First-principles data

Task: estimate the r²SCAN result for Mn2FePd3Sb3 (Imm2, orthorhombic).
Answer: largest atom-resolved magnetic moment 4.26 μB, magnetic polarization J 0.85 T, abs(P(E_F)) 73 % and magnetic energy difference ΔE = E_other − E_FM (lowest-energy other order) 65 meV per magnetic atom

Task: estimate the r2SCAN+U result for Mn9O8Cl2 (R-3m, rhombohedral) (remark: the magnetic order is undecided).
Answer: largest atom-resolved magnetic moment 4.27 μB, magnetic polarization J 0.24 T and magnetic energy difference ΔE = E_other − E_FM (lowest-energy other order) -65 meV per magnetic atom

Task: estimate the r2SCAN+U result for Mn3O2F2 (C2/m) (remark: the magnetic order is undecided).
Answer: largest atom-resolved magnetic moment 4.18 μB, magnetic polarization J 0.65 T and magnetic energy difference ΔE = E_other − E_FM (lowest-energy other order) -66.9 meV per magnetic atom

Task: estimate the r²SCAN result for Pt3VO8 (P2/m, monoclinic).
Answer: largest atom-resolved magnetic moment 0.81 μB, magnetic polarization J 0.00 T and magnetic energy difference ΔE = E_other − E_FM (lowest-energy other order) -18 meV per magnetic atom

Task: estimate the r²SCAN result for MnVS2 (R-3m, rhombohedral).
Answer: largest atom-resolved magnetic moment 4.28 μB, magnetic polarization J 0.00 T and magnetic energy difference ΔE = E_other − E_FM (lowest-energy other order) -109 meV per magnetic atom

Q: What does r²SCAN give for Mn2NiAl2 (I4/mmm)?
A: The largest atom-resolved magnetic moment is 3.02 μB, the magnetic polarization J is 0.00 T, the abs(P(E_F)) is 0.0 % and the magnetic energy difference ΔE = E_other − E_FM (lowest-energy other order) is -51 meV per magnetic atom.

Task: estimate the r²SCAN result for Na4CoS4 (P-421c, tetragonal).
Answer: largest atom-resolved magnetic moment 2.73 μB, magnetic polarization J 0.00 T and magnetic energy difference ΔE = E_other − E_FM (lowest-energy other order) -26 meV per magnetic atom

Q: What does r²SCAN give for Th4Mn6Ge4C3 (Pmmm, orthorhombic) (remark: the magnetic order is undecided)?
A: The largest atom-resolved magnetic moment is 3.72 μB, the magnetic polarization J is 0.02 T, the abs(P(E_F)) is 6 % and the magnetic energy difference ΔE = E_other − E_FM (lowest-energy other order) is -196 meV per magnetic atom.

Q: What does r²SCAN give for Ru2FeGa (P4/mmm)?
A: The largest atom-resolved magnetic moment is 3.02 μB and the magnetic energy difference ΔE = E_other − E_FM (lowest-energy other order) is -45.9 meV per magnetic atom.

Task: estimate the r2SCAN+U result for K2Mn3V8O17 (C2) (remark: the magnetic order is undecided).
Answer: largest atom-resolved magnetic moment 4.01 μB, magnetic polarization J 0.41 T and magnetic energy difference ΔE = E_other − E_FM (lowest-energy other order) -2 meV per magnetic atom

Task: estimate the r2SCAN+U result for Fe11O16 (C2, monoclinic).
Answer: largest atom-resolved magnetic moment 3.97 μB

Task: estimate the r²SCAN result for Mn7Rh2 (C2/m).
Answer: largest atom-resolved magnetic moment 3.83 μB, magnetic polarization J 0.38 T, abs(P(E_F)) 0.0 % and magnetic energy difference ΔE = E_other − E_FM (lowest-energy other order) -247.3 meV per magnetic atom

Task: estimate the PBE result for GdPt2Si (Pnma, orthorhombic).
Answer: largest atom-resolved magnetic moment 6.96 μB, magnetic polarization J 1.15 T, abs(P(E_F)) 4 % and magnetic energy difference ΔE = E_other − E_FM (lowest-energy other order) 0.0 meV per magnetic atom

Q: What does r2SCAN+U give for KCoMnF7 (P-1, triclinic)?
A: The largest atom-resolved magnetic moment is 2.57 μB, the magnetic polarization J is 0.00 T and the magnetic energy difference ΔE = E_other − E_FM (lowest-energy other order) is -1 meV per magnetic atom.

Task: estimate the r2SCAN+rVV10 result for Mn2IBrCl2 (R3m).
Answer: largest atom-resolved magnetic moment 4.48 μB, magnetic polarization J 0.00 T and magnetic energy difference ΔE = E_other − E_FM (lowest-energy other order) -1 meV per magnetic atom

Task: estimate the r2SCAN+U result for Na3Cr4O12 (P1, triclinic).
Answer: largest atom-resolved magnetic moment 2.32 μB, magnetic polarization J 0.00 T and magnetic energy difference ΔE = E_other − E_FM (lowest-energy other order) -2 meV per magnetic atom

Q: What does r²SCAN give for AgMnF3 (Pnma)?
A: The largest atom-resolved magnetic moment is 4.21 μB, the magnetic polarization J is 0.00 T and the magnetic energy difference ΔE = E_other − E_FM (lowest-energy other order) is -39 meV per magnetic atom.

Q: What does r2SCAN+U give for K2Mn3F12 (R-3m, rhombohedral) (remark: the magnetic order is undecided)?
A: The largest atom-resolved magnetic moment is 4.12 μB, the magnetic polarization J is 0.51 T and the magnetic energy difference ΔE = E_other − E_FM (lowest-energy other order) is 0.0 meV per magnetic atom.

Task: estimate the r2SCAN+U result for K2NiF4 (I4/mmm).
Answer: largest atom-resolved magnetic moment 1.73 μB, magnetic polarization J 0.00 T and magnetic energy difference ΔE = E_other − E_FM (lowest-energy other order) -51 meV per magnetic atom
In the lab, K2NiF4 (I4/mmm) shows an ordered moment of 2 μB (K2NiF4 type, for Ni).

Task: estimate the r²SCAN result for MnFeGe (P4/nmm, tetragonal).
Answer: largest atom-resolved magnetic moment 3.28 μB, magnetic polarization J 1.58 T, abs(P(E_F)) 15 % and magnetic energy difference ΔE = E_other − E_FM (lowest-energy other order) 12 meV per magnetic atom

Q: What does PBE give for Y2CrTe4 (Fd-3m, cubic)?
A: The largest atom-resolved magnetic moment is 3.61 μB, the magnetic polarization J is 0.19 T, the abs(P(E_F)) is 100 % and the magnetic energy difference ΔE = E_other − E_FM (lowest-energy other order) is 42 meV per magnetic atom.

Task: estimate the r2SCAN+U+rVV10 result for AgMnRuBr6 (P312, trigonal).
Answer: largest atom-resolved magnetic moment 4.52 μB, magnetic polarization J 0.00 T and magnetic energy difference ΔE = E_other − E_FM (lowest-energy other order) -2.7 meV per magnetic atom

Task: estimate the r²SCAN result for CsMnCl3 (R-3m, rhombohedral).
Answer: largest atom-resolved magnetic moment 4.42 μB, magnetic polarization J 0.00 T and magnetic energy difference ΔE = E_other − E_FM (lowest-energy other order) -40 meV per magnetic atom

Task: estimate the r²SCAN result for perovskite-type NdRh3B (remark: 4f moments left out; the magnetic order is undecided).
Answer: largest atom-resolved magnetic moment 0.23 μB, magnetic polarization J 0.10 T, abs(P(E_F)) 18 % and magnetic energy difference ΔE = E_other − E_FM (lowest-energy other order) 3 meV per magnetic atom
Measurements on it find a saturation moment per atom of 0.46 μB (polycrystal, magnetization at 2 K in 120 kOe).

Q: What does r2SCAN+U give for Li2FeF4 (P21/c, monoclinic)?
A: The largest atom-resolved magnetic moment is 3.44 μB, the magnetic polarization J is 0.00 T and the magnetic energy difference ΔE = E_other − E_FM (lowest-energy other order) is -12 meV per magnetic atom.

Task: estimate the PBE result for Sr3Fe2O5Cl2 (I4/mmm, tetragonal).
Answer: largest atom-resolved magnetic moment 3.29 μB, magnetic polarization J 0.00 T and magnetic energy difference ΔE = E_other − E_FM (lowest-energy other order) -295 meV per magnetic atom
Experimentally, it has an ordered moment of 4.4 μB (for Fe, at a low temperature, by neutron diffraction, on a powder).

Task: estimate the r2SCAN+U result for LaAc3Fe4O12 (C2/m, monoclinic).
Answer: largest atom-resolved magnetic moment 3.91 μB, magnetic polarization J 0.00 T and magnetic energy difference ΔE = E_other − E_FM (lowest-energy other order) -265 meV per magnetic atom

Task: estimate the r2SCAN+rVV10 result for LiFeN (Pnma).
Answer: largest atom-resolved magnetic moment 2.70 μB, magnetic polarization J 0.00 T and magnetic energy difference ΔE = E_other − E_FM (lowest-energy other order) -422.6 meV per magnetic atom

Q: What does r2SCAN+U give for K2LiNi3O8 (R-3m, rhombohedral)?
A: The largest atom-resolved magnetic moment is 0.16 μB, the magnetic polarization J is 0.07 T, the abs(P(E_F)) is 100 % and the magnetic energy difference ΔE = E_other − E_FM (lowest-energy other order) is 16 meV per magnetic atom.

Task: estimate the r²SCAN result for zinc-blende CrN.
Answer: largest atom-resolved magnetic moment 1.80 μB, magnetic polarization J 1.17 T, abs(P(E_F)) 3 % and magnetic energy difference ΔE = E_other − E_FM (lowest-energy other order) 19 meV per magnetic atom
In experiments on CrN (phase not stated), the ordered moment is 2.4 μB (for Cr, 77 K).

Task: estimate the r2SCAN+rVV10 result for Ni2TaSe3 (P21/m, monoclinic) (remark: the magnetic order is undecided).
Answer: largest atom-resolved magnetic moment 0.23 μB, magnetic polarization J 0.00 T, abs(P(E_F)) 0.0 % and magnetic energy difference ΔE = E_other − E_FM (lowest-energy other order) -2 meV per magnetic atom

Task: estimate the r²SCAN result for TlGdSe2 (R-3m, rhombohedral).
Answer: largest atom-resolved magnetic moment 6.99 μB, magnetic polarization J 0.00 T and magnetic energy difference ΔE = E_other − E_FM (lowest-energy other order) -3 meV per magnetic atom